Within HSE06, BiSbTe3 (space group R3m, rhombohedral) is found to have a calculated smallest direct band-gap energy Eg,dir of 0.48 eV. AgMgF3 (space group R-3c, rhombohedral) was studied in HSE06, where its calculated smallest direct band-gap energy Eg,dir equals 4.72 eV. Cu2ZnIn2S5 (space group C222, orthorhombic) was studied in HSE06+D3, where its calculated smallest direct band-gap energy Eg,dir equals 1.62 eV, its ρ equals 4.75 g/cc and its E_compound − E_competing phases equals 2 meV/atom. Within HSE06, CaAsP2 (space group P-1, triclinic) is found to have a calculated smallest direct band-gap energy Eg,dir of 0.36 eV. KInTe2 (space group I4/mcm, tetragonal) was studied in HSE06, where its calculated smallest direct band-gap energy Eg,dir equals 1.99 eV. Within r2SCAN+rVV10, Cu2MgSiTe4 (space group I-42m, tetragonal) is found to have a calculated smallest direct band-gap energy Eg,dir of 1.11 eV. zinc-blende BePo (space group F-43m, cubic) was studied in r²SCAN, where its calculated smallest direct band-gap energy Eg,dir equals 2.21 eV. Within HSE06, perovskite LaWN3 is found to have a calculated smallest direct band-gap energy Eg,dir of 2.31 eV, a ρ of 9.44 g/cc and an E_compound − E_competing phases of -56 meV/atom. Experimentally, LaWN3 (R3c) has a smallest direct gap of 2.2 eV (powder). V2Si2O7 (space group Fd-3m) was studied in HSE06, where its calculated smallest direct band-gap energy Eg,dir equals 3.66 eV. Within HSE06, Cd2ZnSe2S (space group Cmc2_1, orthorhombic) is found to have a calculated smallest direct band-gap energy Eg,dir of 1.96 eV, a ρ of 5.18 g/cc and an E_compound − E_competing phases of 23 meV/atom. Ag2CuSbS4 (space group I-4) was studied in HSE06, where its calculated smallest direct band-gap energy Eg,dir equals 0.88 eV. Hg2ZnTe2S (space group Cmc21) was studied in HSE06, where its calculated smallest direct band-gap energy Eg,dir equals 0.79 eV.